First-principles data

monoclinic BiSb₃Te₆ (space group Cm), freestanding sheet, number of layers: 2
functional: PBE+D3(BJ)
CBM depth below vacuum: 4.33 eV

rhombohedral TiNbRu₄Al₂ (space group R-3m), (10-10) surface, 3.7 Å thin film
functional: WC
remark: doubtful: it includes the strain energy of another functional's geometry
surface energy σ: 3.09 J/m^2

orthorhombic Li₃CrO₄ (space group Pmn2₁), F_O (site 2 of 3), dopant: F, 6.25%
functional: TASK
theoretical max. energy gap near EF: 2.392 eV
theoretical electronic gap between occupied and empty levels: 0.179 eV

ferroelectric LiTaO3 (space group R3c)
functional: DFT-PBE
cell volume per atom: 10.9 Å³/atom
observed: volume = 10.56 Å³/atom (diffraction)

rhombohedral Mo₆SbS₈ (space group R-3), V_S⁰ (next to 4 Mo), calculated in a cell of 30 atoms
functional: DFT-PBEsol
mean outward relaxation of the nearest neighbours around the defect: 0.021 Å
maximum displacement of a host atom from its unrelaxed position: 2.747 Å

perovskite CaTiO₃ (space group Pnma)
functional: rigid-ion Morse (force field)
cell volume per atom: 11.2 Å³/atom
observed: volume = 11.18 Å³/atom (298 K, diffraction)

CdSb-type ZnSb, (010) surface, 7.7 Å thin film
functional: PBE0@PBE
theoretical band gap Eg: 1.62 eV
observed: bulk ZnSb (orthorhombic, Pbca): band gap = 0.56 eV (0 K)

orthorhombic RuNiGe₂ (space group Pmc2₁), (010) surface, 12.3 Å thin film
functional: DFT-r2SCAN
N(E) within ~0.2 eV of EF: 0.435 states/eV per atom

1T-HfSe2 (space group P-3m1), sheet, 5 layers
functional: HSE06@PBE
E_vac − E_VBM: 5.86 eV

monoclinic ordered Hf₀.₅Zr₀.₅Se₂ (space group P2₁/m), freestanding sheet, 1 layer thick
functional: DFT (LDA)
CBM depth below vacuum: 5.38 eV

GeS, As_S in a sheet, 1 in every 16 substituted
functional: DFT (LDA)
remark: doubtful
total spin moment per cell: 0.494 Bohr magnetons
max. atomic spin moment ms: 0.120 Bohr magnetons

D022 VAl3 (space group I4/mmm)
functional: DFT-r2SCAN
N(E) within ~0.4 eV of EF: 0.209 states/eV per atom